When RuMn22B6 (Cm) is calculated with r2SCAN meta-GGA, the average volume per atom is 11.3 A^3/atom. We ran r2SCAN meta-GGA on Cu5Zr3 (Cmcm) (no spin) and found that its average volume per atom is 16.0 A^3/atom. When Al2Mg3Si3O12 (Ia-3d) is calculated with r2SCAN meta-GGA, the average volume per atom is 9.4 A^3/atom. When Al2Mg3Si3O12 (Ia-3d) is measured, the volume is 9.40 Å³/atom (298 K, diffraction). We ran r2SCAN meta-GGA on VAlCa2O6 (P2_1/c) and found that its average volume per atom is 10.2 A^3/atom. When AlTi6C4 (Cmcm) is calculated with r2SCAN meta-GGA, the average volume per atom is 12.1 A^3/atom. When In5Si2 (P-3m1) is calculated with r2SCAN meta-GGA, the average volume per atom is 26.6 A^3/atom. We ran r2SCAN0 on Li2Ca2NdYF12 (Pc) and found that its average volume per atom is 11.6 A^3/atom. We ran r2SCAN+rVV10 on Ba2MnAuTe2F3 (P-3m1) and found that its average volume per atom is 25.3 A^3/atom. When Mn2BaSbP (I4mm) is calculated with r2SCAN meta-GGA, the average volume per atom is 24.6 A^3/atom. When Fe5Nb2Zr (R3m) is calculated with r2SCAN meta-GGA, the average volume per atom is 14.5 A^3/atom. When Ir3SbO8 (Immm) is calculated with r2SCAN meta-GGA, the average volume per atom is 11.0 A^3/atom. We ran r2SCAN+U on VAu5O4 (I-4m2) and found that its average volume per atom is 15.4 A^3/atom.